DFT results

| compound | space group | theory | remark | formation enthalpy [eV/atom] | experiment |
|---|---|---|---|---|---|
| rhombohedral BaCaF₄ | R3̄m | SevenNet-0 (machine-learned potential) | - | -3.83 | - |
| rhombohedral Bi₂P₂Te₃ | R3̄m | r²SCAN | doubtful: it includes the strain energy of another functional's geometry | 0.21 | - |
| trigonal K₃NaSe₂O₆ | P3̄ | r²SCAN | - | -1.62 | - |
| monoclinic Ti₂SiGe | C2/m | optB88-vdW | - | -0.43 | - |
| hexagonal TiReS₄ | P6̄m2 | rev-vdW-DF2 | - | -0.88 | - |
| rhombohedral Nb₃W₃Al₂ | R32 | r²SCAN | doubtful: it includes the strain energy of another functional's geometry | -0.14 | - |
| orthorhombic GaVO₄ | Pmc2₁ | PBEsol | doubtful: it includes the strain energy of another functional's geometry | -1.99 | - |
| rhombohedral SnLa₂TiO₆ | R3̄ | PBEsol | doubtful: it includes the strain energy of another functional's geometry | -2.83 | - |
| tetragonal HfNb₂WN₂ | P4mm | PBEsol | - | -0.73 | - |
| Sr2TiSnO6 | I4/m | PBEsol | - | -2.80 | - |
| rhombohedral Li₂Cd₂NSb | R3m | PET-OMat-S (machine-learned potential) | - | -0.06 | - |
| BaPbIrO4 | I4mm | r²SCAN | doubtful: it includes the strain energy of another functional's geometry | -1.55 | - |
| orthorhombic La₂ScNbO₇ | Ama2 | MACE-MPA-0 (machine-learned potential) | - | -3.41 | - |
| monoclinic Pb₂Ge₂Se₃Te₃ | Cm | PBE | - | -0.20 | - |
| orthorhombic MgNb₂O₆ | P2₁2₁2 | PBE | doubtful: it includes the strain energy of another functional's geometry | -2.67 | MgNb2O6 (Pbcn): formation enthalpy = -2576 kJ/mol (powder, DSC heat of reaction of MgO with Nb2O5) |
| hexagonal TlGaSSe | P6̄m2 | PET-OMAD-S+D3(BJ) (machine-learned potential) | - | -0.35 | - |